Simulation summary

[HSE06+D3(BJ)] orthorhombic C₄H₁₆Cl₆N₂Pt in Immm: theoretical min. direct gap = 3.601 eV
[GLLB-SC] monoclinic Mg₂Cd₄Se₂S₃Te in Cm, shear strain of +1.8% between the [100] and [010] directions: theoretical min. direct gap = 1.924 eV
[HSE06] cubic CaZrPb₂O₆ in F-43m: theoretical min. direct gap = 4.193 eV, median optical transition energy = 8.069 eV
[rSCAN] tetragonal Pb₃SiO₅ in I4/mcm: theoretical min. direct gap = 2.244 eV
[LAK] trigonal Ge₂SnS₃ in P-3m1: theoretical min. direct gap = 0.281 eV
[r²SCAN+D3(BJ)] monoclinic CF₂OS in P2₁/c, -1.5% (010) biaxial strain: theoretical min. direct gap = 3.636 eV
[HSE06] orthorhombic Li₃Sc₃Pd₂PtSi₃ in Imm2: theoretical min. direct gap = 1.281 eV
[HSE06] wurtz-stannite Cu₂ZnGeSe₄, +1.6% (100) biaxial strain: theoretical min. direct gap = 0.891 eV; vs lab value: unstrained Cu2ZnGeSe4 (I-4): band gap = 1.38 eV (powder, diffuse reflectance)
[DD-PBE0] C10H6O6 in C2/c, at 6 GPa: theoretical min. direct gap = 4.010 eV
[HSE06] tetragonal ZnAc₂O₄ in I4/mmm: theoretical min. direct gap = 4.386 eV
[LAK] orthorhombic AgSbS in Pnma: theoretical min. direct gap = 0.567 eV
[HSE06] tetragonal ordered Zr₀.₅Ti₀.₅GeO₄ in I-4, +2.4% (001) biaxial strain: theoretical min. direct gap = 4.091 eV, hole eff. mass (directional harmonic avg.) = 0.948 m_e, energy relative to the unstrained structure = 17.02 meV/atom, average in-plane stress (tensile positive) = 11.14 GPa
[B1WC] tetragonal Ca₂OS in I-42d: theoretical min. direct gap = 4.382 eV
[B1WC] hexagonal ordered In₀.₂₅Al₀.₇₅Se in P6₃mc, fixed InAl₃Te₄ cell: theoretical min. direct gap = 1.334 eV, median optical transition energy = 5.446 eV
[LDA] Cu4ScInAl2S4Se4 in C2, +2% biaxial strain in the (100) plane: theoretical min. direct gap = 0.931 eV
[AM05] monoclinic ordered Zr₀.₅Hf₀.₅S₁.₇₅Se₀.₂₅ in Cm, under 2 GPa: theoretical min. direct gap = 0.230 eV